First-principles data

Task: estimate the r2SCAN result for Ti1 W1 in Cmmm (+1.5% uniaxial deformation along [010]).
Answer: DOS within ~0.2 eV of E_F 1.301 states/eV per atom, average Fermi velocity 4.125 10⁵ m/s, E_strain 2.570 meV per atom and uniaxial stress (+ tensile, − compressive) 3.184 GPa

Experimentally, Rh (Fm-3m) has a shear modulus of 150 GPa (fcc), a Young's modulus of 370 GPa, a C11 of 413 GPa (single crystal), a C12 of 194 GPa (fcc, 300 K) and a C44 of 184 GPa (single crystal).
Task: estimate the GFN1-xTB (tight binding) result for fcc Rh.
Answer: G_H 83.35 GPa, modulus of elasticity (Hill average) 218.5 GPa, elastic stiffness constant C11 295.5 GPa, elastic stiffness constant C12 140.9 GPa and elastic stiffness constant C44 87.65 GPa

Experiment gives Co6 Mg1 P4 (P-6m2) a volume of 11.62 Å³/atom (diffraction).
Task: estimate the PBEsol result for Co6 Mg1 P4 in P-6m2.
Answer: atomic volume 11 Å^3/atom

Task: estimate the MACE-MPA-0 (machine-learned potential) result for Ge1 Mg1 O4 Zn1 in I2_12_12_1 (+2.4% uniaxial deformation along [010]).
Answer: E_strain 1.190 meV per atom and uniaxial stress (+ tensile, − compressive) 1.337 GPa